{"compound": "Ti3Cr3GaGe2", "space_group": "Pnma, No. 62", "method": "r2SCAN", "volume [Å³/atom]": 15}
{"compound": "BaAl2O(BO3)2", "space_group": "R32", "method": "r²SCAN+rVV10", "theoretical band gap [eV]": 5.1, "expt.": "optical gap = 6.19 eV"}
{"compound": "AgCu2SbS4", "space_group": "I-42m", "system": "(001) surface", "method": "r²SCAN+rVV10", "surface energy [J/m2]": 0.5}
{"compound": "Ba3MnAsF5", "space_group": "P63mc, No. 186", "method": "r²SCAN+U", "largest atomic moment [μB]": 4.06, "magnetisation [T]": 0.00, "lead of parallel spins over the best other order [meV per magnetic atom]": -35}
{"compound": "BiNi3O6", "space_group": "Pc, No. 7", "method": "r²SCAN+U+rVV10", "remark": "the magnetic order is undecided", "largest atomic moment [μB]": 1.67, "magnetisation [T]": 0.11, "size of the spin polarisation at Fermi level [%]": 91, "lead of parallel spins over the best other order [meV per magnetic atom]": -10}
{"compound": "Be2Sn2As3P", "space_group": "C2, No. 5", "method": "r²SCAN+rVV10", "bulk modulus [GPa]": 73}
{"compound": "ZrSi6", "space_group": "R-3m, No. 166", "method": "r2SCAN", "volume [Å³/atom]": 19}
{"compound": "Li3MnAl3O7", "space_group": "P21, No. 4", "method": "r²SCAN+U", "bulk modulus [GPa]": 99}
{"compound": "MnFe6Ni", "space_group": "P-6m2, No. 187", "system": "(20-21) surface", "method": "r2SCAN", "surface energy [J/m2]": 2.1}
{"compound": "dicalcium silicide", "space_group": "Fm-3m, No. 225", "method": "the RPA on formation and cohesion (on r²SCAN's orbitals)", "formation energy by the RPA [eV per atom]": -0.49, "cohesive energy by the RPA [eV per atom]": 3.01, "expt.": "Ca2Si (Pnma): formation enthalpy = -168 kJ/mol (powder, 298 K, Knudsen effusion mass spectrometry and microbalance)"}
{"compound": "FeScGeSe5", "space_group": "Pmn21, No. 31", "method": "r²SCAN+rVV10", "net magnetic moment [μB/atom]": 0.0}
{"compound": "CoSbO3", "space_group": "R-3, No. 148", "method": "r²SCAN+U+rVV10", "largest atomic moment [μB]": 2.59, "magnetisation [T]": 0.00, "lead of parallel spins over the best other order [meV per magnetic atom]": -13}
{"compound": "Sc3Si4Bi3", "space_group": "Pmm2, No. 25", "method": "r²SCAN+rVV10", "net magnetic moment [μB/atom]": 0.0}
{"compound": "CsMnIrH6", "space_group": "P6322, No. 182", "method": "r2SCAN", "largest atomic moment [μB]": 3.88, "magnetisation [T]": 0.00, "lead of parallel spins over the best other order [meV per magnetic atom]": -23}
{"compound": "Lu6CdSnO12", "space_group": "P1, No. 1", "method": "HSE06", "net magnetic moment [μB/atom]": 0.0}
{"compound": "ZrMn2Ir3", "space_group": "P-3m1, No. 164", "system": "(10-11) surface", "method": "r2SCAN", "work function [eV]": 4.3}
{"compound": "ZrCo3Ge3", "space_group": "P21/m", "system": "no spin", "method": "r2SCAN", "density [g/cm³]": 7.76, "cohesive energy [eV/atom]": 4.64, "states at Fermi level [per eV per atom]": 0.565}
{"compound": "Ca3Zn3Sc2S9", "space_group": "C2/c, No. 15", "system": "(110) surface", "method": "r2SCAN", "surface energy [J/m2]": 0.5}
{"compound": "NbCoB", "space_group": "Pmmn, No. 59", "method": "r2SCAN", "volume [Å³/atom]": 11}
{"compound": "C5H5N3S3", "space_group": "C2/c, No. 15", "system": "(110) surface", "method": "r²SCAN+rVV10", "remark": "perhaps lowered by a distortion", "surface energy [J/m2]": 0.2}
{"compound": "Os2VGe", "space_group": "Fm-3m, No. 225", "method": "r2SCAN", "density [g/cm³]": 15.30, "energy above competing phases [meV/atom]": 67, "cohesive energy [eV/atom]": 6.32, "states at Fermi level [per eV per atom]": 0.54}
{"compound": "SrGeO2", "space_group": "Pbcm, No. 57", "method": "r2SCAN", "formation energy [eV/atom]": -2.3}
{"compound": "LaMg2AsS5", "space_group": "P-1, No. 2", "method": "r²SCAN+rVV10", "volume [Å³/atom]": 21}
{"compound": "Ag2Ge2RuS5", "space_group": "Amm2", "method": "r²SCAN+rVV10", "theoretical band gap [eV]": 0.3}
{"compound": "ZnRh2SiS6", "space_group": "P-31c, No. 163", "method": "r²SCAN+rVV10", "formation energy [eV/atom]": -0.7}
{"compound": "Mn2SiTe4", "space_group": "Pccm, No. 49", "method": "r²SCANh", "formation energy [eV/atom]": -0.5}
{"compound": "Th2Fe2In", "space_group": "P-6m2, No. 187", "method": "r2SCAN", "density [g/cm³]": 9.37, "cohesive energy [eV/atom]": 4.72, "states at Fermi level [per eV per atom]": 0.737}
{"compound": "Ta6BiSb", "space_group": "Pm-3, No. 200", "method": "r2SCAN", "volume [Å³/atom]": 19}
{"compound": "Hf2GeN4", "space_group": "Fd-3m, No. 227", "method": "r2SCAN", "net magnetic moment [μB/atom]": 0.0}
{"compound": "AuGaSe2", "space_group": "C2, No. 5", "method": "r2SCAN", "density [g/cm³]": 7.29, "energy above competing phases [meV/atom]": 72, "cohesive energy [eV/atom]": 3.23}
{"compound": "GaCr2VN2", "space_group": "P-6m2, No. 187", "method": "r2SCAN", "shear modulus [GPa]": 129, "Young's modulus [GPa]": 317}
{"compound": "SrZnNiO3", "space_group": "P4/mmm, No. 123", "method": "r²SCAN+U", "density [g/cm³]": 5.25, "energy above competing phases [meV/atom]": 317, "states at Fermi level [per eV per atom]": 0.05}